| Crystal | Symmetry | experiment | Functional | Remark | Theoretical Eg [eV] |
|---|---|---|---|---|---|
| Cu2HgGeTe2Se2 | C2, no. 5 | - | HSE06 with spin-orbit coupling | - | 0.30 |
| Hf3MoZn2 | Fd-3m, no. 227 | - | r²SCAN | - | 0.00 |
| Ba15CaHf16O48 | Cm, no. 8 | - | r²SCAN0 | - | 6.36 |
| CuMg2InSe4 | I-42m, no. 121 | - | HSE06 | - | 1.90 |
| TmOBr | P4/nmm | - | HSE06+D3 | 4f levels left out | 5.50 |
| NaSn3P3 | Pmc21 | - | HSE06 | - | 1.66 |
| ScInS3 | Cmc21, no. 36 | - | evGW0 | - | 3.43 |
| CsSrBr3 | Pnma, no. 62 | - | HSE06 | - | 5.86 |
| NiAs-type BaO | - | BaO (rocksalt, Fm-3m): band gap = 4.0 eV | HSE06 | - | 3.82 |
| Mg3CdSe4 | Pmn21, no. 31 | - | G0W0 with spin-orbit coupling | - | 3.76 |
| Sr3WO6 | P21/c, no. 14 | - | HSE06 | - | 4.55 |
| SbAs | R3m, no. 160 | band gap = 0 eV (metallic, no gap) | optB86b-vdW | - | 0.00 |
| Bi2In4S9 | P21/m | - | HSE06 | - | 2.47 |
| Lu2GeO5 | C2/c, no. 15 | - | HSE06 | - | 5.49 |
| cubic perovskite BaNbO3 | Pm-3m | - | HSE06 | - | 0.00 |
| Mg2Cd3Se5 | Cmc21, no. 36 | - | r²SCAN+rVV10 | - | 1.94 |
| α-PbO | P4/nmm, no. 129 | band gap = 1.96 eV (α, direct) | G0W0 with spin-orbit coupling | - | 2.20 |
| Mg2ZnAs2 | P3m1 | - | HSE06 | - | 1.08 |
| Ni3AuSi6 | R-3m, no. 166 | - | r²SCAN | - | 0.00 |
| Li2Co3NbO8 | P63mc, no. 186 | - | HSE06 | - | 3.46 |
| BaNiF4 | Cmc21, no. 36 | - | HSE06 | - | 6.18 |
| Ca3Al2O6 | R-3, no. 148 | - | HSE06 | - | 4.90 |
| K5La4Si4O16F | I-4 | - | HSE06 | - | 6.92 |
| wakefieldite-(Nd) (NdVO4) | - | optical gap = 3.72 eV (at room temperature, by reflectance and optical absorption, on a single crystal) | HSE06 | 4f levels left out | 4.53 |